{"compound": "SnMg", "space_group": "Fm-3m", "method": "PET-OMat-S (machine-learned potential)", "volume [Å³ per atom]": 27.0}
{"compound": "MoGa4", "space_group": "Immm", "system": "at 2 GPa", "method": "PET-OMat-S (machine-learned potential)", "volume [Å³ per atom]": 17.3}
{"compound": "Ta", "space_group": "Im-3m", "system": "at 2 GPa", "method": "revPBE", "volume [Å³ per atom]": 18.4, "expt.": "Ta (Im-3m) at ambient pressure: volume 18.01 Å³/atom (diffraction)"}
{"compound": "CoPtNi2", "space_group": "P2/m", "method": "DFT-PBEsol", "volume [Å³ per atom]": 11.8}
{"compound": "Pt3Zn3In2", "space_group": "Pmm2", "method": "DFT-PBEsol", "volume [Å³ per atom]": 16.1}
{"compound": "Cr2WMoN4", "space_group": "Pmm2", "system": "+0.75% biaxial strain in the (001) plane", "method": "SevenNet-0 (machine-learned potential)", "volume [Å³ per atom]": 9.6}
{"compound": "PdNi3GeSi3", "space_group": "Pm", "method": "DFT-PBEsol", "volume [Å³ per atom]": 12.9}
{"compound": "ZrW3Si4", "space_group": "Pmm2", "method": "DFT-PBEsol", "remark": "doubtful", "volume [Å³ per atom]": 15.3}
{"compound": "Heusler MgNi2In", "method": "DFT-PBE", "volume [Å³ per atom]": 14.8}
{"compound": "Sc2NF2Br", "space_group": "P-6m2", "method": "DFT (LDA)", "volume [Å³ per atom]": 13.9}
{"compound": "NiAg", "space_group": "R-3m", "method": "PET-OMat-S (machine-learned potential)", "volume [Å³ per atom]": 14.2}
{"compound": "InGaSb2", "space_group": "P3m1", "method": "DFT-PBEsol", "volume [Å³ per atom]": 31.6}